First-principles data

formula  symmetry  case  functional  formation enthalpy [eV/atom]  observed
Sn$_3$NbTe$_5$  P3  -  r2SCAN+rVV10  -0.33  -
Pt2IrTe6  P-3m1  no spin  r2SCAN+rVV10  -0.40  -
Al2GeSb2  P21  -  r2SCAN+rVV10  -0.14  -
NdFeTe$_3$  Pnma  -  r2SCAN+rVV10  -0.85  -
Sc$_2$W$_3$N$_6$  P6$_3$/mmc  -  r²SCAN  -0.91  -
AgPbSn$_2$Bi$_2$  P4bm  spin-paired calculation  r2SCAN+rVV10  0.09  -
MoCrInC  P-6m2  -  PBEsol  -0.05  -
Lu$_3$CuO$_5$  P2$_1$/c  -  r²SCAN  -3.25  -
Mg3Al3N5  P1  -  HSE06  -1.14  -
W$_4$Fe$_2$Ge  Pnma  -  r²SCAN  0.10  -
Bi4Te5  P-3m1  -  HSE06+D3  -0.24  formation enthalpy -149.2 kJ/mol (powder, 298 K, EMF of concentration cells)
NbTl$_3$Sn  R$\bar{3}$m  -  r²SCAN  0.10  -
V$_5$Fe$_{10}$Ga$_4$Ge  I4/m  -  r²SCAN  -0.16  -
MnCoGe$_2$  Pmn2$_1$  -  r²SCAN  -0.06  -
Li5Mn7O16  P2/m  -  r2SCAN+U  -2.06  -
Bi₂FeMoO₇  P4₁  -  r2SCAN+rVV10  -1.69  -
Bi$_2$WO$_6$  Fmm2  -  r2SCAN+rVV10  -1.89  Bi2WO6 (Pca21): formation enthalpy -1441 kJ/mol (oxide-melt solution calorimetry)
TiW$_2$CoB$_3$  Cmcm  -  r²SCAN  -0.61  -
Rh$_2$GeS$_5$  C2  -  r2SCAN+rVV10  -0.53  -
β-Fe$_2$O(PO$_4$)  I4$_1$/amd  -  r2SCAN+U  -2.08  -
Al$_2$AsP  I$\bar{4}$2d  -  r²SCAN  -0.68  -
Sc2O3  Fddd  no spin  r²SCAN  -3.71  Sc2O3 (Ia-3): formation enthalpy -1910.6 kJ/mol, or -3.9604 eV/atom
SrZnTi$_2$N$_4$  P2$_1$3  -  r²SCAN  -1.25  -
HfTa$_2$W$_4$  P1  -  r²SCAN  -0.08  -
CaPdZn  Pnma  -  r²SCAN  -0.64  -
Ga$_5$Ge$_3$  C2  -  r²SCAN  0.07  -
In$_5$BiSe  P3m1  -  r2SCAN+rVV10  -0.15  -
AlHf$_2$O$_3$  Cmcm  -  r²SCAN  -2.88  -
TiW$_2$Ni  Pmma  -  r²SCAN  -0.20  -
BaCu$_4$O$_5$  C2/m  -  r²SCAN  -1.18  -
Hf$_3$Fe$_3$Ga$_2$Si  P$\bar{6}$2m  -  r²SCAN  -0.46  -
Ba2ThZr4N8  I4mm  -  r²SCAN  -1.52  -